First-principles data

At the r²SCAN level, the Mössbauer signal from 121Sb nuclei in GeNaO5Sb [Pna21, No. 33] shows a mean isomer shift against InSb of 8.68 mm/s. At the r2SCAN+rVV10 level, Au3FrP2Rb2 [R-3m, No. 166] shows a mean electron effective mass of 0.34 electron masses. At the r2SCAN+rVV10 level, Ag2BaGeSTe3 [P1, No. 1] shows an electron density of states mass of 0.50 m_e, an effective density of conduction states at 300 K of 8.9e+18 per cm³, a distance to the next conduction band of 2.05 eV, a hole mass of 0.55 m_e, a hole density of states mass of 0.77 m_e and an effective density of valence states at 300 K of 1.7e+19 per cm³. According to r2SCAN+U shifted to the HSE06 gap, perovskite O3TiY [Pnma, No. 62] has a refractive index at long wavelengths of 2.21, an electronic permittivity of 4.89, a refractive index at 589 nm of 2.43, a birefringence at long wavelengths of 0.099, a birefringence at 589 nm of 0.236 and an onset of direct absorption at 1 per μm of 2.38 eV. Measurements on O3TiY (Pnma) find an electronic permittivity of 4 (along a, 25 K, far-infrared ellipsometry).